Calculated properties

1. Li5SiN3 (space group C222_1, #20): DFT (PBE) average volume per atom 8.8 Å³/atom
2. chromium thiochloride (space group P2/c, #13): r²SCAN+rVV10 average volume per atom 19.3 Å³/atom
3. V4C3 (space group R-3m): DFT (PBE) average volume per atom 9.8 Å³/atom
4. ZnPbCs2F6 (space group P-3m1, #164): PBE0 average volume per atom 23.2 Å³/atom
5. VBe2F7 (space group Imma, #74): r²SCAN+U average volume per atom 23.3 Å³/atom
6. MoCaKS3 (space group C2/m, #12): DFT (r2SCAN) average volume per atom 27.2 Å³/atom
7. WVNaO6 (space group Cm, #8): DFT (PBEsol) average volume per atom 12.9 Å³/atom
8. V(BF4)F (space group I-4): r²SCAN+U average volume per atom 11.6 Å³/atom
9. CrCsO2 (space group Pna2_1, #33): r²SCAN+U average volume per atom 18.6 Å³/atom
10. Pt3Rb2Te4 (space group R-3m, #166): DFT (r2SCAN) average volume per atom 35.1 Å³/atom
11. KTiCl2F2 (space group Cmmm): r²SCAN+U average volume per atom 21.4 Å³/atom
12. CrZrH8 (space group I-4, #82): DFT (r2SCAN) average volume per atom 7.4 Å³/atom
13. KCs2As (space group F-43m, #216): DFT (r2SCAN) average volume per atom 39.7 Å³/atom
14. rock-salt lutetium monotelluride (space group Fm-3m, #225), no spin: DFT (r2SCAN) average volume per atom 27.3 Å³/atom [measured: LuTe (Fm-3m): volume = 26.48 Å³/atom (diffraction)]
15. Ag2CsF5 (space group I4_1md, #109): DFT (r2SCAN) average volume per atom 19.4 Å³/atom
16. CoNbSi (space group F-43m, #216): DFT (r2SCAN) average volume per atom 14.6 Å³/atom
17. YKCs2Cl6 (space group Fm-3m, #225): hybrid DFT (HSE06) average volume per atom 35.8 Å³/atom
18. Y4SbO4Br (space group Cmmm, #65): r²SCAN+rVV10 average volume per atom 18.7 Å³/atom
19. RbPbSb (space group P63mc): r²SCAN+rVV10 average volume per atom 39.7 Å³/atom
20. Mn5KO10 (space group I4/m, #87): r²SCAN+U average volume per atom 10.9 Å³/atom
21. thallium tetrafluoroaluminate (space group C2/c, #15): DFT-LDA average volume per atom 12.8 Å³/atom [measured: TlAlF4 (P4/mmm): volume = 13.87 Å³/atom (diffraction)]
22. Li2CrF4 (space group I-4): r²SCAN+U average volume per atom 12.2 Å³/atom
23. GdRhBi (space group P63mc): DFT (r2SCAN) average volume per atom 23.3 Å³/atom
24. germanium oxide (space group P2/m, #10): r²SCAN+rVV10 average volume per atom 10.5 Å³/atom [measured: GeO2 (P42/mnm): volume = 9.20 Å³/atom (diffraction)]
25. RhHfGe (space group F-43m, #216): DFT (r2SCAN) average volume per atom 18.7 Å³/atom
26. Th2FeLaN5 (space group I4/mcm, #140): DFT (r2SCAN) average volume per atom 14.6 Å³/atom
27. thorium oxydifluoride (space group P2_1/m, #11): DFT (r2SCAN) average volume per atom 15.7 Å³/atom
28. NaClO4He4 (space group P-42m, #111): PBE0 average volume per atom 23.4 Å³/atom
29. TlPb2LuS4 (space group Cmmm): r²SCAN+rVV10 average volume per atom 25.5 Å³/atom
30. NaCs2P (space group P6_3/mmc, #194): LAK average volume per atom 39.4 Å³/atom
31. RhLaSbO6 (space group P312, #149): DFT (r2SCAN) average volume per atom 13.8 Å³/atom
32. caesium iodate (space group R3m, #160): r²SCAN+rVV10 average volume per atom 19.7 Å³/atom [measured: volume = 20.37 Å³/atom (296 K, diffraction)]